We ran DFT (r2SCAN) on hexagonal LuMgAl (P-62m) and found that its volume per atom is 22.4 Å3/atom.
When trigonal Li₃CoF₅ (P3) is calculated with r2SCAN+U, the volume per atom is 9.3 Å3/atom.
When rock-salt AgBr is calculated with r2SCAN+rVV10, the volume per atom is 23.6 Å3/atom. In the lab, AgBr (Fm-3m) shows a volume of 24.07 Å³/atom (diffraction).
When tetragonal La₂O₂Se (I4/mmm) is calculated with DFT (r2SCAN), the volume per atom is 20.7 Å3/atom. Experiment gives La2O2Se (P-3m1) a volume of 20.44 Å³/atom (diffraction).